| formula | symmetry | case | method | remark | result | experiment |
|---|---|---|---|---|---|---|
| La3Se4 | I-43d | - | a learned potential, at 300 K with vibrations, on a structure that the potential relaxed and DFT didn't | - | volume at 300 K from a machine-learned potential including vibrational effects 26.40 Å³/atom | volume = 26.45 Å³/atom (diffraction) |
| barium tin sulfide BaSn7S8 | Cm, #8 | temperature: 300 | r2SCAN+rVV10 | - | max. principal κ_L (300 K, BTE, r2SCAN) 1.55 W m-1 K-1; κ_L (avg., isotopically pure, 300 K, r2SCAN-BTE) 1.15 W m-1 K-1; Γ_4ph/Γ_total of heat-carrying phonons at 300 K (r2SCAN, BTE) 13.5 %; Λ at κ_cum/κ_L = 0.5 (r2SCAN phonon BTE, 300 K) 29.4 nm; r2SCAN phonon thermal conductivity in the a direction at 300 K from Boltzmann transport theory 1.08 W m-1 K-1; lattice thermal conductivity along the b axis at 300 K (BTE, r2SCAN) 1.55 W m-1 K-1 | - |
| Th4CN3 | Pm-3m | (100) surface | r2SCAN | - | surface energy σ 1.2 J/m² | - |
| chromium boride CrB2 | P63/mmc, #194 | - | r2SCAN | the magnetic order is undecided | maximum magnetic moment on an individual atom 0.27 Bohr magnetons; magnetic polarization J 0.00 T; Fermi-level spin polarization magnitude 0.00 %; ferromagnetic stabilization energy relative to the lowest competing magnetic order -3 meV per magnetic atom | CrB2 (P6/mmm): ordered moment = 0.5 μB (for Cr, in a cycloidal order, by neutron scattering, on a very thin sample) |
| zinc gallium tin phosphide ZnGa2SnP4 | I-4, #82 | temperature: 300, grain: 20 | Boltzmann equation in r2SCAN | - | average lattice thermal conductivity at 300 K from the Boltzmann transport equation with r2SCAN 47.89 W m-1 K-1; lattice thermal conductivity along the least conductive direction at 300 K (BTE, r2SCAN) 46.84 W m-1 K-1; κ_L,max/κ_L,min at 300 K (r2SCAN, BTE) 1.03; average phonon broadening relative to mode frequency at 300 K from the BTE with the r2SCAN functional 0.46 %; relative coherence contribution to the lattice thermal conductivity at 300 K (BTE, r2SCAN) 0.16 %; average lattice thermal conductivity at 300 K for a grain size of 20 nm (r2SCAN) 4.5 W m-1 K-1 | - |
| Cu2CdSiTe2Se2 | Fmm2, #42 | - | an independent-particle absorption spectrum (r2SCAN, shifted to HSE06's gap) | - | theoretical absorption onset relative to the band gap 0.13 eV; birefringence at 589 nm 0.149; optical constant n at 589 nm 3.31 | - |
| CoAlSe3 | R3m | - | TASK | - | excess of the minimum direct energy gap over E_g (DFT, TASK functional) 0.13 eV | - |
| indium hafnium nitride InHfN2 | R-3m, #166 | - | r2SCAN | - | ρ 10.00 g/cm^3; energy relative to competing phases 389 meV atom⁻¹; E_coh 5.32 eV per atom; density of states at the Fermi level 0.39 per eV per atom | - |
| MgAs4 | P41212 | - | HSEsol | - | ΔE_f -0.3 eV per atom | formation enthalpy = -126 kJ/mol (298 K) |
| calcium tungsten oxide Ca3WO6 | R3, #146 | - | r2SCAN+U | - | ΔE_f -3.0 eV per atom | Ca3WO6 (P21/c): formation enthalpy = -2930 kJ/mol (298 K, thermochemical tables) |
| ErScNb2Ru4 intermetallic | P4/mmm, #123 | (113)-oriented surface | r2SCAN | - | surface energy σ 2.4 J/m² | - |
| manganese chromium niobium oxide MnCrNbO6 | P312, #149 | - | r2SCAN | - | volume per atom 10 Å³/atom | - |
| ordered RbGa0.5Al0.5Sn2 | P21, #4 | (101)-oriented surface | r2SCAN | - | surface energy σ 0.4 J/m² | - |
| Y3GeS2 | Immm, #71 | (010)-oriented surface | r2SCAN | - | surface energy σ 0.8 J/m² | - |
| NiPt2In6 intermetallic | I4/mmm, #139 | - | r2SCAN, from the optical spectrum | - | free-carrier plasma energy 7.09 eV | - |
| MgO | F-43m | - | r2SCAN, at 300 K with vibrations | - | vibrationally corrected r²SCAN volume at 300 K 12.02 Å³/atom | MgO (Fm-3m): volume = 9.34 Å³/atom (296 K, diffraction) |